Calculated properties

With HSE06@PBE, we obtain for a neutral Al-on-Ga antisite (site 2 of 2) in Ga3AlP4 [Pmm2] (32-atom cell) a calculated width of the largest electronic gap close to E_F of 2.336 eV and a calculated energy gap between occupied and unoccupied states of 2.336 eV.
With DFT-PBEsol, we obtain for orthorhombic SrH2 a cell parameter a of 6.247 Å, a unit cell dimension b of 3.813 Å and a c lattice constant of 7.201 Å. Experiment gives it a = 6.361, b = 3.857, c = 7.303 Å (293 K, diffraction, on the paper's own axes).
With DFT (r2SCAN), we obtain for a sheet of ordered Ga0.5Al0.5Te a calculated band gap of 2.1 eV.
Calculations on a sheet of SnCuO2 [P4mm, no. 99] (3-layer-thick film) with rVV10 (remark: doubtful) yield a vacuum work function of 5.4 eV.
With DFT (LDA), we obtain for Sn substituting for Ta (SnTa) in Ta2O5 [Cmmm, no. 65] (sublattice concentration 1/8) a cell parameter a of 3.835 Å, a unit cell dimension b of 13.01 Å, a c lattice constant of 3.857 Å, a mean dopant-site bond length (CN = 6) of 2.040 Å and a lattice volume change on a per-atom basis of 1.085 %.
Calculations on a neutral B interstitial in TaNbN2 [P-6m2] (36-atom cell) with DFT-PBEsol yield a largest displacement of a host atom of 0.076 Å.
With PBE+D3(BJ), we obtain for a sheet of ScSbSe2Te [R3m, no. 160] (1L) (remark: doubtful) an IP of 5.1 eV.
Calculations on the (110) facet of NaPb [P4/mmm, no. 123] (film thickness 4.8 Å) with DFT-PBE (remark: doubtful: it includes the strain energy of another functional's geometry) yield a specific surface energy of 0.3 J m⁻².
With DFT (r2SCAN), we obtain for C substituting for N (site 4 of 4) in Sc2InN3 [C2/m] (16.7% C) a cell parameter a of 16.87 Å, a unit cell dimension b of 3.214 Å, a c lattice constant of 5.647 Å, a mean dopant-site bond length (CN = 6) of 2.334 Å and a lattice volume change on a per-atom basis of 1.870 %.
With DFT-PBEsol, we obtain for a neutral Mn interstitial in MgMnO3 [R-3] (40-atom cell, from the pure elements) (remark: doubtful) a defect formation energy of 1.3 eV.
Calculations on As substituting for S (AsS) in TaMoSSe3 [P3m1, no. 156] (sublattice concentration 1/4) with r2SCAN+D3(BJ) yield a cell parameter a of 3.355 Å, a c lattice constant of 12.81 Å, a mean dopant-site bond length (CN = 3) of 2.552 Å and a lattice volume change on a per-atom basis of 0.822 %.
With DFT-PBE, we obtain for the (001) surface of PtCu2 [I4/mmm] (19.6 Å film) (remark: doubtful: it includes the strain energy of another functional's geometry) a specific surface energy of 1.6 J m⁻².